Calculated properties

O2 V1 in Pmc2$_{1}$, +1.5% biaxial strain in the (001) plane / revTPSS (remark: not the ground state) / V/N 10.9 Å³/atom; vs observed: unstrained O2 V1 (P21/c): volume 9.79 Å³/atom (diffraction)